* monoclinic WMoHf2Li4O12 (space group C2): HSE06@PBE calculated energy gap 4.64 eV
* FeB-type ZrSi (100), 13.9 Å thick: DFT (PBE) calculated energy gap 0.00 eV; vs experiment: bulk ZrSi (B27, Pnma): band gap = 0 eV (metallic, no gap)
* wurtzite GaP (space group P63mc), (10-10) surface, 10.0 Å film: DFT (PBE) calculated energy gap 1.45 eV; vs experiment: GaP (P63mc): band gap = 2.19 eV (nanostructure, film, 10 K, photoluminescence excitation)
* monoclinic ZrHfO4 (010) (space group P21/m), 3.6 Å thick: DFT (PBE) calculated energy gap 3.69 eV
* MgAgAs-type SnAuLu (110), 9.4 Å thick: vdW-DF-C09 calculated energy gap 0.00 eV
* 6H-ZnS (10-10), 10.8 Å thick: HSE06@PBE calculated energy gap 2.24 eV; vs experiment: bulk ZnS (6H, P63mc): band gap = 3.84 eV
* Sn2ZrSe6, two-dimensional (2D) nanosheet: WC calculated energy gap 0.28 eV
* LiSc (space group P4/nmm), (100) surface, 6.4 Å film: DFT (PBEsol) calculated energy gap 0.00 eV